[DFT (PBE)] MgCdZnO3 in P3m1, trigonal, under uniaxial strain of +3% in the [0001] direction: lattice constant a = 3.334 Å, lattice constant c = 8.671 Å, density = 4.975 g/cm³, mean distance to the nearest neighbour = 2.037 Å, shortest distance from Cd to its first shell of neighbours = 2.196 Å, longest distance from Cd to its first shell of neighbours = 2.259 Å
[rev-vdW-DF2] SnZnS2 in R-3m, rhombohedral: volume = 24.9 Å³/atom
[DFT-LDA] La2Co3Cu3 in Pmmm, +1.2% biaxial strain in the (001) plane (remark: doubtful): density of states within about 0.2 eV of the Fermi level = 0.654 states/eV per atom, mean in-plane stress, positive in tension = 1.645 GPa
[r2SCAN meta-GGA] rock-salt SrS in Fm-3m, at 6 GPa: lattice constant a = 5.861 Å, density = 3.949 g/cm³, mean distance to the nearest neighbour = 2.930 Å, shortest distance from Sr to its first shell of neighbours = 2.930 Å, longest distance from Sr to its first shell of neighbours = 2.930 Å, change in volume = -8.941 %; vs observed: SrS (Fm-3m) at ambient pressure: a = 6.024 Å (powder, X-ray diffraction); SrS (cubic, Fm-3m) at ambient pressure: density = 3.7 g/cm³ (288 K)
[DFT (PBE)] Co3NiSb6As6 in R-3, rhombohedral: lattice constant a = 12.31 Å, lattice constant c = 7.618 Å
[r2SCAN meta-GGA] MoReS4, nanosheet (remark: doubtful: it includes the strain energy of another functional's geometry): formation energy = -0.64 eV/atom
[MACE-MPA-0 (machine-learned potential)] HoIr2Sn2 in I4/mmm: formation energy = -0.39 eV/atom
[DFT (PBEsol)] Sr2ScNbO6 in Pmm2, orthorhombic (remark: doubtful): hole mass (harmonic mean over directions) = 1.454 m_e
[HSE06 hybrid DFT] CdI2-type HfSe2, +3% biaxial strain in (0001), no Poisson relaxation: calculated smallest direct gap = 2.009 eV; vs observed: unstrained HfSe2 (1T, P-3m1): smallest direct gap = 2.02 eV (reflectivity)
[DFT (PBEsol)] CoRuNi in P3m1: net magnetic moment = 0.00 μB/atom
[PET-MAD-S 1.6 (machine-learned potential)] LaAlO3 in I4/mcm, tetragonal, under uniaxial strain of -3% in the [001] direction: energy relative to the unstrained cell = 8.551 meV/atom, uniaxial stress, positive in tension = -8.859 GPa
[SevenNet-0 (machine-learned potential)] Au2PbPSb in Amm2, orthorhombic: volume = 26.5 Å³/atom
[DFT (PBEsol)] YTaO4 in P-4m2: hole mass (harmonic mean over directions) = 1.313 m_e
[vdW-DF-C09] ordered Sn0.5Si0.5O2 in C2, monoclinic: calculated smallest direct gap = 2.979 eV
[DFT (PBEsol)] Sr3LaTaAl3O12 in Amm2, +1.6% uniaxial strain along [100]: calculated band gap = 0.00 eV
[r2SCAN meta-GGA] Pb2SrTi3O9 in Cmmm, orthorhombic, at 4 gigapascals: lattice constant a = 5.522 Å, lattice constant b = 16.57 Å, lattice constant c = 3.905 Å, density = 7.340 g/cm³, mean distance to the nearest neighbour = 2.111 Å, mean distance from the Pb site to its 12 nearest neighbours = 2.769 Å